{"compound": "Cs2CdHgBr6", "space_group": "P-3m1", "method": "PET-MAD-S 1.6 (machine-learned potential)", "average volume per atom [Å³ per atom]": 35.5}
{"compound": "L12-ordered AgCu₃", "method": "r²SCAN+D3(BJ)-ATM", "average volume per atom [Å³ per atom]": 12.8}
{"compound": "WMoS4", "space_group": "Pmmn", "method": "PBE+D3(BJ)", "average volume per atom [Å³ per atom]": 17.3}
{"compound": "ordered Mg₀.₅Zn₀.₅Se", "space_group": "#123", "method": "PBE", "average volume per atom [Å³ per atom]": 20.2}
{"compound": "Te₄Se₅", "space_group": "#1", "method": "SevenNet-l3i5+D3(BJ) (machine-learned potential)", "average volume per atom [Å³ per atom]": 28.4}
{"compound": "Bi2InSbS2Te4", "space_group": "Pm", "method": "LDA", "average volume per atom [Å³ per atom]": 29.0}
{"compound": "ordered PbS₀.₈Se₀.₂", "space_group": "#2", "method": "PBE", "average volume per atom [Å³ per atom]": 27.7}
{"compound": "HfSSe", "space_group": "#10", "method": "optB88-vdW", "average volume per atom [Å³ per atom]": 23.7}
{"compound": "MgCl₂", "space_group": "#33", "method": "SevenNet-l3i5 (machine-learned potential)", "average volume per atom [Å³ per atom]": 33.4, "measured": "MgCl2 (P-3m1): volume 22.68 Å³/atom (diffraction)"}
{"compound": "ordered Ta₀.₅Nb₀.₅Al₃", "space_group": "#12", "method": "PBEsol", "average volume per atom [Å³ per atom]": 15.6}
{"compound": "CaBa₂F₆", "space_group": "#164", "method": "PBEsol", "average volume per atom [Å³ per atom]": 17.3}
{"compound": "ordered NbMo₀.₅W₀.₅S₂Se₂", "space_group": "#6", "method": "GFN1-xTB (tight binding)", "average volume per atom [Å³ per atom]": 17.5}
{"compound": "ordered SnS₁.₅Se₀.₅", "space_group": "#8", "method": "r²SCAN+rVV10", "average volume per atom [Å³ per atom]": 23.9}
{"compound": "ordered Mg₀.₂₅Zn₀.₂₅Cd₀.₅O", "space_group": "#36", "method": "r2SCAN", "average volume per atom [Å³ per atom]": 14.0}
{"compound": "Nb4Zn2AgAl6Si3", "space_group": "Pmm2", "method": "PET-OMat-S (machine-learned potential)", "average volume per atom [Å³ per atom]": 15.8}
{"compound": "ordered In₀.₅Ga₀.₅AlO₃", "space_group": "#8", "method": "vdW-DF-C09", "average volume per atom [Å³ per atom]": 10.9}
{"compound": "Nb", "method": "LDA", "average volume per atom [Å³ per atom]": 17.0, "measured": "volume 17.98 Å³/atom (diffraction)"}
{"compound": "GaIn₂As₃", "space_group": "#44", "method": "MACE-MPA-0 (machine-learned potential)", "average volume per atom [Å³ per atom]": 27.7}
{"compound": "Ga₂Te₅", "space_group": "#87", "method": "PBEsol", "average volume per atom [Å³ per atom]": 30.1}
{"compound": "In", "space_group": "#63", "method": "SevenNet-0 (machine-learned potential)", "average volume per atom [Å³ per atom]": 27.7, "measured": "In (I4/mmm): volume 25.49 Å³/atom (diffraction)"}
{"compound": "LiSbSeS", "space_group": "#6", "method": "r2SCAN", "average volume per atom [Å³ per atom]": 23.6}
{"compound": "Fe₂RbAs₂", "space_group": "#139", "method": "PBEsol", "average volume per atom [Å³ per atom]": 19.8}
{"compound": "orthorhombic NaO₄Cl", "space_group": "#63", "method": "PET-OMat-S (machine-learned potential)", "average volume per atom [Å³ per atom]": 14.3, "measured": "volume 13.58 Å³/atom (diffraction)"}
{"compound": "Mg6Te5Se", "space_group": "P31m", "method": "r²SCAN+D3(BJ)", "average volume per atom [Å³ per atom]": 31.8}
{"compound": "ordered Mg₀.₇₅Zn₀.₂₅S", "space_group": "#2", "method": "MACE-MPA-0 (machine-learned potential)", "average volume per atom [Å³ per atom]": 17.4}
{"compound": "TiS", "space_group": "#194", "method": "PBEsol", "average volume per atom [Å³ per atom]": 14.3, "measured": "volume 15.18 Å³/atom (diffraction)"}
{"compound": "PbSiGe₂", "space_group": "#160", "method": "MACE-MPA-0 (machine-learned potential)", "average volume per atom [Å³ per atom]": 26.4}
{"compound": "BiSbSeTe₂", "space_group": "#160", "method": "SevenNet-l3i5+D3(BJ) (machine-learned potential)", "average volume per atom [Å³ per atom]": 30.6}
{"compound": "sphalerite-type CdSe", "method": "PBEsol", "average volume per atom [Å³ per atom]": 28.0, "measured": "CdSe (P63mc): volume 28.05 Å³/atom (diffraction)"}
{"compound": "ordered Ga₀.₂₅Al₀.₇₅N", "space_group": "#8", "method": "PET-OMAD-S (machine-learned potential)", "average volume per atom [Å³ per atom]": 10.7}
{"compound": "WS₂", "space_group": "#8", "method": "GFN1-xTB (tight binding)", "average volume per atom [Å³ per atom]": 16.9, "measured": "WS2 (R3m): volume 17.74 Å³/atom (diffraction)"}
{"compound": "CuAu-ordered GaAs₀.₅Sb₀.₅", "method": "PET-MAD-S 1.6 (machine-learned potential)", "average volume per atom [Å³ per atom]": 25.8}